Computed values

Formula; Symmetry; System; Method; Remark; Result; lab value
KB3H8; P21/m; C substituting for B (4-fold site), 1 in 12; ωB97X; -; "computed widest gap near the Fermi level 8.029 eV; computed gap between filled and empty levels 8.029 eV; net spin moment of the cell 1 μB; largest spin moment on one atom 0.265 μB"; -
Ba3Ti2MnO9; P-3m1; -; DFT-HSE06; -; "computed widest gap near the Fermi level 2.711 eV; computed gap between filled and empty levels 2.711 eV; largest spin moment on one atom 2.959 μB"; -
GaAl5PAs5; Pmm2; neutral Al_As (site 5 of 5), periodic cell with 24 atoms; DFT-r2SCAN; doubtful: the moment doesn't fit the electron count, so bands are partly filled on this k-mesh; "computed widest gap near the Fermi level 0.362 eV; computed gap between filled and empty levels 0.000 eV"; -
calcium metagermanate wollastonite; -; Bi_Ge (site 2 of 3), substituted fraction x = 1/6; DFT-HSE06; -; "computed widest gap near the Fermi level 2.565 eV; computed gap between filled and empty levels 1.836 eV; net spin moment of the cell 1 μB; largest spin moment on one atom 0.475 μB"; -
Al2PAs; C222; -; DFT-HSE06; -; "computed widest gap near the Fermi level 2.123 eV; computed gap between filled and empty levels 2.123 eV"; -
In2GaP3; P-4m2; neutral H_i, periodic cell with 24 atoms; r²SCAN+D4; -; "computed widest gap near the Fermi level 0.212 eV; computed gap between filled and empty levels 0.000 eV"; -
Mo2Se3Te; R3m; -; DFT-HSE06; -; "computed widest gap near the Fermi level 1.016 eV; computed gap between filled and empty levels 1.016 eV"; Mo2Se3Te (alloy, P63/mmc): optical gap 1.42 eV (1 layer, photoluminescence peak)
AgRhF4; C2/c; neutral Ag vacancy, 24-atom cell; DFT (LDA); doubtful: the moment doesn't fit the electron count, so bands are partly filled on this k-mesh; "computed widest gap near the Fermi level 1.074 eV; computed gap between filled and empty levels 0.000 eV"; -
K4Ta3BiO12; Im-3m; neutral V_O (next to 1 Bi and 1 Ta), periodic cell with 40 atoms; DFT-PBEsol; -; "computed widest gap near the Fermi level 0.502 eV; computed gap between filled and empty levels 0.502 eV"; -
ScInGaN3; P-3m1; O_N (next to 3 Ga and 3 In), substituted fraction x = 1/24; DFT-PBEsol; -; "computed widest gap near the Fermi level 1.237 eV; computed gap between filled and empty levels 0.000 eV"; -
Cu2CdSnSTe3; Cm; I_Te (site 2 of 2), substituted fraction x = 1/12; DFT-r2SCAN; -; "computed widest gap near the Fermi level 0.415 eV; computed gap between filled and empty levels 0.000 eV"; -
LiBaOH; P4/nmm; Na_Li, substituted fraction x = 1/8; AK13; -; "computed widest gap near the Fermi level 4.121 eV; computed gap between filled and empty levels 4.121 eV"; -
wolframite-type magnesium molybdate; -; Si_O (next to 1 Mg and 2 Mo), substituted fraction x = 1/16; HSE12; -; "computed widest gap near the Fermi level 1.946 eV; computed gap between filled and empty levels 1.946 eV; net spin moment of the cell 0.000 μB; largest spin moment on one atom 0.931 μB"; MgMoO4 (C2/m): optical gap 4.97 eV (the energy at which the edge's Urbach tails converge, from 100 to 500 K, by optical absorption, on a single crystal)
NaLiZnTe2; P3m1; Hg_Na, substituted fraction x = 1/9; DFT (LDA); doubtful; computed widest gap near the Fermi level 0.374 eV; -
K3AuSe2; R-3c; -; PBEsol0; -; "computed widest gap near the Fermi level 3.618 eV; computed gap between filled and empty levels 3.618 eV"; -
Cd2Hg3Zn3S8; P-4; Al substituting for Zn (site 1 of 2), 1 in 6; DFT-HSE06; -; "computed widest gap near the Fermi level 1.637 eV; computed gap between filled and empty levels 0.000 eV"; -
Al3As2Sb; Pm; neutral H_i, periodic cell with 48 atoms; r²SCAN+D3(BJ)-ATM; -; "computed widest gap near the Fermi level 1.327 eV; computed gap between filled and empty levels 0.000 eV"; -
Cs2PdSeTe; Imm2; neutral Cs_i, periodic cell with 35 atoms; N12; -; "computed widest gap near the Fermi level 0.820 eV; computed gap between filled and empty levels 0.000 eV"; -
zirconium germanate; C2/c; Sn_Zr, substituted fraction x = 1/4; DFT-HSE06; -; "computed widest gap near the Fermi level 4.679 eV; computed gap between filled and empty levels 4.679 eV"; -
K5H4F; Immm; Cl_F, substituted fraction x = 1/5; DD-RSH-CAM; -; "computed widest gap near the Fermi level 6.809 eV; computed gap between filled and empty levels 6.809 eV"; -
In5GaP6; P2; -; DFT (LDA); -; "computed widest gap near the Fermi level 0.494 eV; computed gap between filled and empty levels 0.494 eV"; -
pyrite-type GeN2; -; -; mBJ; -; "computed widest gap near the Fermi level 3.706 eV; computed gap between filled and empty levels 3.706 eV"; -
In2Ga2S3Se; R3m; neutral S vacancy (site 2 of 3), 32-atom cell; HSE06+D3(BJ); -; "computed widest gap near the Fermi level 1.068 eV; computed gap between filled and empty levels 1.068 eV"; -
HfSi2O6; C2/c; -; GW (G₀W₀@PBEsol); -; "computed widest gap near the Fermi level 8.086 eV; computed gap between filled and empty levels 8.086 eV"; -